Calculated properties

DFT-PBE run on TaNbN₂ [P4/mmm] finished: lattice parameter a = 3.122 Å, unit-cell edge length c = 4.420 Å, D_calc = 11.64 g/cm3, avg. NN distance rNN = 2.207 Å
PBE+D3(BJ) run on ZnSiN2 [P-6m2] finished: lattice parameter a = 3.170 Å, unit-cell edge length c = 5.417 Å, D_calc = 4.279 g/cm3, avg. NN distance rNN = 1.830 Å
DFT-PBE run on NaNbO2 [P63/mmc] finished: lattice parameter a = 2.977 Å, unit-cell edge length c = 11.65 Å, D_calc = 5.493 g/cm3, avg. NN distance rNN = 2.207 Å [experiment: a = 2.955, c = 11.647 Å (diffraction)]
DFT-PBE run on Hf3Ni2Si3 [Cmcm] finished: lattice parameter a = 3.848 Å, b-axis lattice constant = 9.868 Å, unit-cell edge length c = 12.93 Å, D_calc = 9.971 g/cm3, avg. NN distance rNN = 2.460 Å, shortest Si–X distance (X in the first shell) = 2.283 Å [experiment: a = 3.831, b = 9.862, c = 13.003 Å (diffraction, on the paper's own axes), density 9.97 g/cm³ (orthorhombic, X-ray density, X-ray diffraction)]
DFT-PBEsol run on CrNbN₂ [P4/mmm], uniaxial [001] strain of +0.8% finished: lattice parameter a = 3.023 Å, unit-cell edge length c = 4.253 Å, D_calc = 7.386 g/cm3, avg. NN distance rNN = 2.126 Å, shortest N–X distance (X in the first shell) = 2.126 Å, longest N–neighbour distance in the first coordination sphere = 2.138 Å
DFT-PBEsol run on Ca₃CTe [Pm-3m] finished: lattice parameter a = 4.959 Å, D_calc = 3.538 g/cm3, avg. NN distance rNN = 2.685 Å, shortest Te–X distance (X in the first shell) = 3.507 Å, longest Te–neighbour distance in the first coordination sphere = 3.507 Å
DFT-PBEsol run on Sc2GaN3 [I4/mmm] finished: lattice parameter a = 3.126 Å, unit-cell edge length c = 13.15 Å, D_calc = 5.210 g/cm3, avg. NN distance rNN = 2.153 Å, shortest N–X distance (X in the first shell) = 2.148 Å, longest N–neighbour distance in the first coordination sphere = 2.271 Å
DFT-PBEsol run on PdPtSe₂S₂, 2D slab, +2.25% uniaxial strain along the shortest lattice vector finished: lattice parameter a = 5.637 Å, b-axis lattice constant = 5.613 Å, avg. NN distance rNN = 2.286 Å, vertical height h between the lowest and highest atoms = 1.595 Å, shortest Se–X distance (X in the first shell) = 2.390 Å, longest Se–neighbour distance in the first coordination sphere = 2.423 Å
DFT-PBE run on MnFe2Ge2 [Pbcm] finished: lattice parameter a = 7.438 Å, b-axis lattice constant = 7.091 Å, unit-cell edge length c = 5.065 Å
DFT-PBE run on R-phase BiFeO₃, uniaxial [11-20] strain of -1% (remark: not the ground state) finished: lattice parameter a = 5.579 Å, unit-cell edge length c = 13.90 Å, D_calc = 8.385 g/cm3, avg. NN distance rNN = 2.055 Å, shortest Bi–X distance (X in the first shell) = 2.350 Å, longest Bi–neighbour distance in the first coordination sphere = 2.490 Å [experiment: unstrained BiFeO3 (R3c): density 8.37 g/cm³; unstrained BiFeO3 (rhombohedral perovskite, R3c): a = 5.56, c = 13.75 Å (298 K, X-ray diffraction)]
DFT-PBEsol run on CuGaO2 [P3m1] finished: lattice parameter a = 3.178 Å, unit-cell edge length c = 5.420 Å, D_calc = 5.789 g/cm3, avg. NN distance rNN = 1.898 Å [experiment: CuGaO2 (R-3m): density 6.034 g/cm³ (X-ray)]
r2SCAN+D3(BJ) run on TaWSe₄ [P-3m1], biaxially strained by +0.5% in the (0001) plane finished: lattice parameter a = 3.393 Å, unit-cell edge length c = 25.91 Å, D_calc = 8.751 g/cm3, avg. NN distance rNN = 2.565 Å, shortest W–X distance (X in the first shell) = 2.549 Å, longest W–neighbour distance in the first coordination sphere = 2.550 Å [experiment: unstrained W0.50Ta0.50Se2 (alloy, CdCl2 type, R-3m): density 8.999 g/cm³ (powder, X-ray density)]
DFT-PBEsol run on BeCdNCl [P3m1], at 20 GPa finished: lattice parameter a = 3.319 Å, unit-cell edge length c = 5.709 Å, D_calc = 5.211 g/cm3, avg. NN distance rNN = 1.786 Å, shortest Cd–X distance (X in the first shell) = 2.072 Å, longest Cd–neighbour distance in the first coordination sphere = 2.072 Å
DFT-PBE run on SrHfCO [R3m], -0.8% biaxial strain in the (0001) plane finished: lattice parameter a = 3.401 Å, unit-cell edge length c = 17.94 Å, D_calc = 8.151 g/cm3, avg. NN distance rNN = 2.355 Å, shortest Hf–X distance (X in the first shell) = 2.214 Å, longest Hf–neighbour distance in the first coordination sphere = 2.428 Å
DFT-PBE run on Mg3ZnO4 [Cmmm] finished: lattice parameter a = 6.037 Å, b-axis lattice constant = 8.543 Å, unit-cell edge length c = 3.024 Å, D_calc = 4.308 g/cm3, avg. NN distance rNN = 2.124 Å
DFT-PBEsol run on HfNb₂WN₄ [Pmm2], biaxially strained by +1% in the (001) plane finished: lattice parameter a = 2.986 Å, b-axis lattice constant = 5.616 Å, unit-cell edge length c = 5.076 Å, D_calc = 11.79 g/cm3, avg. NN distance rNN = 2.177 Å, shortest Nb–X distance (X in the first shell) = 2.182 Å
DFT-PBEsol run on Ba₃HfTi₂O₉ [Cm] finished: lattice parameter a = 9.906 Å, b-axis lattice constant = 5.711 Å, unit-cell edge length c = 7.003 Å, D_calc = 6.960 g/cm3, avg. NN distance rNN = 2.139 Å, conventional unit cell angle β = 90.08 °
DFT-PBE run on VO₂(B) [C2/m], biaxially strained by -0.8% in the (001) plane finished: lattice parameter a = 11.90 Å, b-axis lattice constant = 3.684 Å, unit-cell edge length c = 6.481 Å, D_calc = 4.047 g/cm3, avg. NN distance rNN = 1.804 Å, shortest O–X distance (X in the first shell) = 1.685 Å [experiment: VO2 (C2/m): a = 12.093, b = 3.702, c = 6.433 Å (on the paper's own axes); unstrained VO2 (VO2(B), C2/m): density 4.05 g/cm³]
DFT-PBEsol run on MgIr6Ga6 [P6/mmm], at 8 GPa finished: lattice parameter a = 5.330 Å, unit-cell edge length c = 7.955 Å, D_calc = 13.54 g/cm3, avg. NN distance rNN = 2.517 Å, shortest Ir–X distance (X in the first shell) = 2.497 Å, longest Ir–neighbour distance in the first coordination sphere = 2.776 Å
DFT-PBE run on Zn₃P₂ [Pn-3m], at 4 GPa finished: lattice parameter a = 5.614 Å, D_calc = 4.845 g/cm3, avg. NN distance rNN = 2.431 Å [experiment: Zn3P2 (tetragonal D5_9 type, P42/nmc) at ambient pressure: density 4.55 g/cm³]
DFT-PBE run on HfVN2 [Pmmm] finished: lattice parameter a = 3.099 Å, b-axis lattice constant = 3.135 Å, unit-cell edge length c = 4.378 Å, D_calc = 10.05 g/cm3, avg. NN distance rNN = 2.189 Å, shortest N–X distance (X in the first shell) = 2.189 Å
DFT-PBEsol run on TiWCr2C2 [P4mm] finished: lattice parameter a = 3.021 Å, unit-cell edge length c = 7.005 Å, D_calc = 9.344 g/cm3, avg. NN distance rNN = 1.980 Å
rev-vdW-DF2 run on PtPdTeSe3 [Pc] finished: lattice parameter a = 7.489 Å, b-axis lattice constant = 5.964 Å, unit-cell edge length c = 6.096 Å, D_calc = 8.124 g/cm3, avg. NN distance rNN = 2.491 Å, conventional unit cell angle β = 90.47 °
DFT-r2SCAN run on rutile-type NiF₂ finished: lattice parameter a = 4.644 Å, unit-cell edge length c = 3.063 Å, D_calc = 4.861 g/cm3, avg. NN distance rNN = 1.989 Å, shortest Ni–X distance (X in the first shell) = 1.989 Å, longest Ni–neighbour distance in the first coordination sphere = 2.006 Å [experiment: a = 4.65, c = 3.083 Å (rutile), density 4.72 g/cm³ (pycnometry in benzene)]